DFT results

Crystal & Space group & Theory & Remark & Result & measured \\
\hline
sodium chromium selenide NaCrSe2 & #166 & r2SCAN and HSE06 & - & electronic permittivity 7.49; ionic permittivity 4.12; refractive index 2.74; birefringence 0.671; reflectance below the gap 0.216; electronic polarisability 13.5 Å³ per formula unit & - \\
Sr3Sn2O7 & Cmcm & r²SCAN & has imaginary modes & electronic permittivity 3.76; refractive index 1.94; birefringence 0.019; reflectance below the gap 0.102; electronic polarisability 19.5 Å³ per formula unit; highest polar longitudinal frequency 761 cm-1 & - \\
strontium hafnium oxide SrHfO3 & #127 & r²SCAN & - & electronic permittivity 4.08; ionic permittivity 55.4; refractive index 2.02; birefringence 0.014; reflectance below the gap 0.114; electronic polarisability 8.30 Å³ per formula unit & - \\
TaOI2 & #12 & HSE & - & electronic permittivity 6.09; refractive index 2.47; birefringence 0.528; reflectance below the gap 0.179; electronic polarisability 16.1 Å³ per formula unit & - \\
Mg2V2O7 & C2/c & HSE & - & electronic permittivity 3.22; refractive index 1.79; birefringence 0.065; reflectance below the gap 0.081; electronic polarisability 14.9 Å³ per formula unit & - \\
zinc manganese chromium selenide ZnMnCr4Se8 & #216 & HSE & - & electronic permittivity 8.83; refractive index 2.97; birefringence 0.000; reflectance below the gap 0.246; electronic polarisability 51.4 Å³ per formula unit & - \\
GeO2 & #5 & r²SCAN & - & electronic permittivity 2.61; ionic permittivity 2.30; refractive index 1.61; birefringence 0.008; reflectance below the gap 0.055; electronic polarisability 4.04 Å³ per formula unit & GeO2 (P42/mnm): electronic permittivity 4.4 (along c); GeO2 (hexagonal, P3121): size of the birefringence 0.04; GeO2 (quartz, P3121): refractive index 1.735 \\
Na2NiO2 & Cmc21 & HSE & - & electronic permittivity 3.43; refractive index 1.85; birefringence 0.283; reflectance below the gap 0.089; electronic polarisability 6.20 Å³ per formula unit & - \\
calcium tantalum oxide Ca5Ta4O15 & #164 & r²SCAN & has imaginary modes & electronic permittivity 4.30; refractive index 2.07; birefringence 0.091; reflectance below the gap 0.122; electronic polarisability 38.2 Å³ per formula unit; highest polar longitudinal frequency 943 cm-1 & - \\
KBO2 & R-3c & HSE & - & electronic permittivity 2.27; refractive index 1.51; birefringence 0.103; reflectance below the gap 0.041; electronic polarisability 4.03 Å³ per formula unit & refractive index 1.526 (hexagonal, at 589 nm, in the basal plane) \\
magnesium zinc telluride Mg3ZnTe4 & #215 & HSE & - & electronic permittivity 5.50; refractive index 2.35; birefringence 0.000; reflectance below the gap 0.162; electronic polarisability 36.7 Å³ per formula unit & - \\
Mg3VO4 & Cmmm & PBEsol+U & - & electronic permittivity 3.84; ionic permittivity 6.18; refractive index 1.96; birefringence 0.090; reflectance below the gap 0.105; electronic polarisability 8.84 Å³ per formula unit & - \\